Computed values

tetragonal Rb$_2$CaF$_4$ (rubidium calcium fluoride) [I4/mmm, #139] by r2SCAN+D3(BJ) (remark: without LO-TO splitting) -> top optical phonon 455 cm-1
orthorhombic Zr-Rh-Pd-Pt compound ZrRhPdPt [Pmmm, #47] by PBEsol -> energy of formation -0.89 eV/atom
orthorhombic Hf$_2$TiN$_3$ (hafnium titanium nitride) [Immm, #71] by r2SCAN+rVV10 -> energy of formation -1.98 eV/atom
cubic Ir-Sn-Pb compound Ir$_2$SnPb$_3$ [Pn-3m, #224], under +1.5% shear between [001] and [110] by r2SCAN (remark: doubtful: the k-mesh, or the interpolation on it, may be too coarse; without LO-TO splitting) -> top optical phonon 139 cm-1
CaGa3Al [I4mm], at 4 GPa by r2SCAN+D4 -> density of states within about 0.2 eV of the Fermi level 0.167 states/eV per atom
tetragonal BaRh$_2$AsP [I4mm, #107] by PET-OMAD-S (machine-learned potential) -> lowest optical phonon at the zone centre (negative if imaginary) 80.43 cm⁻¹
tetragonal Mn-Fe-Al compound MnFeAl$_2$ [P4/mmm, #123], under biaxial strain of +2% in the (100) plane by r2SCAN -> net moment 1.16 μB/atom; vs measured: unstrained MnFeAl2 (alloy, Pm-3m): saturation moment per atom 0.44 μB (2 K, SQUID)
hexagonal Ru-Cu compound Ru$_2$Cu [P-6m2, #187] by LDA -> net moment 0.00 μB/atom
tetragonal Mg-Y-Hg-Au compound Mg$_2$Y$_2$HgAu$_3$ [I4mm, #107] by r2SCAN -> density 10.09 g/cm³, mean distance to the nearest neighbour 2.949 Å, lattice constant a 4.866 Å, lattice constant c 14.15 Å, mean distance from the Hg site to its 9 nearest neighbours 3.061 Å
PbNi2Sn2O7 [I4/mmm] by PBEsol (remark: not the ground state) -> elastic constant C13 93.59 GPa, elastic constant C33 256.8 GPa, elastic constant C44 53.91 GPa, largest spin moment on one atom 1.474 μB, Poisson's ratio (Hill average) 0.316, longitudinal speed of sound in a polycrystal 5.638 km/s
rhombohedral CdZnGa$_4$O$_8$ (cadmium zinc gallium oxide) [R3m, #160] by r2SCAN -> density 6.355 g/cm³, mean distance to the nearest neighbour 1.950 Å, lattice constant a 5.989 Å, lattice constant c 14.75 Å, mean distance from the Ga site to its first shell of neighbours 1.994 Å
tetragonal Nb-Rh compound NbRh [P4/mmm, #123], under biaxial strain of +1.6% in the (100) plane by r2SCAN -> density of states within about 0.2 eV of the Fermi level 0.817 states/eV per atom, mean Fermi velocity 6.202 10⁵ m/s, energy relative to the unstrained cell 10.64 meV/atom, mean in-plane stress, positive in tension 6.737 GPa
monoclinic HfZrGe$_2$O$_8$ [Cm, #8] by HSE06 -> calculated smallest direct gap 5.846 eV
RbNaCdSnS4 [I-4] by revPBE0+SOC (remark: without LO-TO splitting) -> top optical phonon 353 cm-1
trigonal YCu$_2$P$_2$ (yttrium copper phosphide) [P-3m1, #164] by PBEsol -> resistivity times mean free path, ρλ (in the basal plane) 12.34 10⁻¹⁶ Ω m², resistivity times mean free path, ρλ (along c) 11.69 10⁻¹⁶ Ω m², Poisson's ratio (Hill average) 0.324, longitudinal speed of sound in a polycrystal 5.633 km/s, transverse speed of sound in a polycrystal 2.877 km/s, elastic Debye temperature 378.2 K
cubic Ta-Cu compound TaCu$_3$ [Pm-3m, #221], using the TaCo$_3$ cell parameters by SevenNet-l3i5 (machine-learned potential) (remark: without LO-TO splitting) -> top optical phonon 247 cm-1
cubic Li-Mg-Zr-Au compound LiMgZrAu [F-43m, #216] by PET-MAD-S 1.6 (machine-learned potential) -> lowest optical phonon at the zone centre (negative if imaginary) 123.1 cm⁻¹
tetragonal Ta-Fe compound Ta$_5$Fe [P4/mmm, #123], +2.4% (100) biaxial strain, out-of-plane dimension fixed by PBEsol -> net moment 0.08 μB/atom
Sc2PbSb [R-3m] by HSE06 -> density of states within about 0.2 eV of the Fermi level 0.357 states/eV per atom, mean Fermi velocity 6.334 10⁵ m/s, shear modulus (Hill average) 24.76 GPa, Young's modulus (Hill average) 65.89 GPa, elastic constant C11 91.00 GPa, elastic constant C12 43.91 GPa
trigonal SrLaAu$_2$Sb$_2$ (strontium lanthanum gold antimonide) [P-3m1, #164] by PBEsol (remark: doubtful) -> Drude plasma energy (along c) 1.391 eV, resistivity times mean free path, ρλ (along c) 91.17 10⁻¹⁶ Ω m²
Ga3Al3Sb4As2 [P3m1] by HSE12 -> calculated band gap 1.18 eV
cubic Mg-Ni-Cu-Sn compound MgNiCuSn [F-43m, #216] by r2SCAN+rVV10 -> volume 14.8 Å³/atom
Ba3SrCo2Pd2N2 [Fmmm] by r2SCAN -> density 6.414 g/cm³, mean distance to the nearest neighbour 2.485 Å, lattice constant a 6.982 Å, lattice constant b 11.16 Å, lattice constant c 11.40 Å, mean distance from Sr to its 2 nearest neighbours 2.729 Å
triclinic CaTlSbBr$_3$Cl$_3$ [P1, #1] by PBEsol -> volume 33.6 Å³/atom